DFT results

Cr₃BO₆ (space group Pnma) by r²SCAN (remark: the magnetic order is undecided) -> net magnetic moment 0.00 μB per atom
AgInSi₂As₄ (space group I4̄) by DD-RSH-CAM with spin-orbit coupling -> calculated band gap 0.92 eV
Ni₅PtN₂ (space group Cmmm) by r²SCAN (remark: the magnetic order is undecided) -> magnetisation 0.08 T, size of the spin polarisation at Fermi level 11 %, lead of parallel spins over the best other order 1 meV per magnetic atom
ordered Hg₀.₅Cd₁.₅Ta₂O₇ (space group R3̄m) by HSE06 -> calculated least direct gap 3.73 eV, density 8.74 g/cm³, energy above competing phases -2 meV/atom
Rh₃Au₂Al₄ (space group I4/mmm) by r²SCAN -> shear modulus 61 GPa, Young's modulus 165 GPa
TlBa2SbO6 (space group C2/m), (111) surface by r²SCAN -> surface energy 1.01 J/m²
Zn₂ZrON₂ (space group P6₃mc) by r²SCAN -> net magnetic moment 0.00 μB per atom
Cu₂GeTe₃ (space group Imm2) by r²SCAN -> formation energy -0.12 eV per atom [measured: Cu2GeTe3 (phase not stated): formation enthalpy -92 kJ/mol (298 K, EMF)]
CuIn₃Se₅ (space group P1) by HSE06 -> calculated band gap 1.19 eV [measured: CuIn3Se5 (phase not stated): band gap 1.21 eV (298 K)]
gamma-CaP₂O₆(010) surface (space group Cc) by r²SCAN (remark: perhaps lowered by a distortion) -> surface energy 0.88 J/m²
KGd(CO₃)₂ (space group C2/c) by PBEsol ΔSCF, scaled to measurement -> estimated energy of Ce³⁺'s lowest 4f-5d absorption 3.44 eV
Co₃SeS (space group R3) by r²SCAN -> formation energy -0.10 eV per atom